First-principles data

Q: What does r²SCAN give for nitrogen at the oxygen position (3-fold site) in ZnWO4 (P2/c) (x_N = 6.25%)?
A: The cell parameter a is 4.683 Å, the unit cell dimension b is 5.735 Å, the lattice constant c is 4.929 Å, the mean dopant-site bond length (CN = 3) is 2.048 Å and the volume change per atom is 0.702 %.

Q: What does PBE+D3(BJ) give for In2SeS (R3m)?
A: The cell parameter a is 3.956 Å and the lattice constant c is 24.66 Å.

When Cs2PdI6 (I4/mmm) is measured, a = 8.987, c = 9.24 Å (single crystal, single-crystal X-ray diffraction).
Q: What does r²SCAN give for Cs2PdI6 (I4/mmm)?
A: The cell parameter a is 9.123 Å, the lattice constant c is 9.217 Å, the density is 4.907 g/cc, the average nearest-neighbor distance is 2.999 Å and the min. internuclear distance is 2.651 Å.

Q: What does PBEsol give for anti-K2NiF4-type Sr4Sb2O?
A: The cell parameter a is 4.938 Å and the lattice constant c is 17.11 Å.

Task: estimate the PBEsol result for sulfur at the nitrogen position (next to 4 Y) in GaY2N3 (P3m1) (site fraction 1/12).
Answer: cell parameter a 3.598 Å, lattice constant c 8.710 Å, mean dopant-site bond length (CN = 4) 2.664 Å and volume change per atom 3.586 %

Task: estimate the PBEsol result for NbAsP (C2/m).
Answer: cell parameter a 9.138 Å, unit cell dimension b 3.321 Å and lattice constant c 7.573 Å

As measured, AuBr (P42/ncm) has a = 4.296, c = 12.146 Å (diffraction). As measured, AuBr (phase not stated) has a density of 7.9 g/cm³.
Q: What does PBE+D3(BJ) give for AuBr (P42/ncm)?
A: The cell parameter a is 4.204 Å, the lattice constant c is 12.36 Å, the density is 8.421 g/cc and the average spacing between adjacent layers is 6.178 Å.

Task: estimate the PBE result for germanium at the aluminum position in GaAlP2 (P-4m2) (site fraction 1/8).
Answer: cell parameter a 3.896 Å, lattice constant c 5.520 Å, mean dopant-site bond length (CN = 4) 2.422 Å and volume change per atom 0.308 %

Q: What does PBEsol give for germanium at the arsenic position in Al2PAs (R3m) (-1.2% biaxial strain in the (0001) plane (cubic {111}), 14.3% Ge substitution)?
A: The cell parameter a is 3.894 Å, the lattice constant c is 19.57 Å, the mean dopant-site bond length (CN = 4) is 2.425 Å and the volume change per atom is 0.730 %.

Q: What does r²SCAN give for VWSi4 (C2/m)?
A: The cell parameter a is 8.395 Å, the unit cell dimension b is 3.176 Å, the lattice constant c is 6.319 Å, the density is 7.384 g/cc, the average nearest-neighbor distance is 2.560 Å and the conventional unit-cell parameter β is 112.1 deg.

Q: What does PBE give for Nb3CN2 (P-6m2)?
A: The cell parameter a is 2.993 Å, the lattice constant c is 8.614 Å, the density is 7.921 g/cc, the average nearest-neighbor distance is 2.233 Å and the min. internuclear distance is 2.227 Å.

Q: What does rev-vdW-DF2 give for MoSeTe (P-3m1)?
A: The cell parameter a is 3.418 Å and the lattice constant c is 13.55 Å.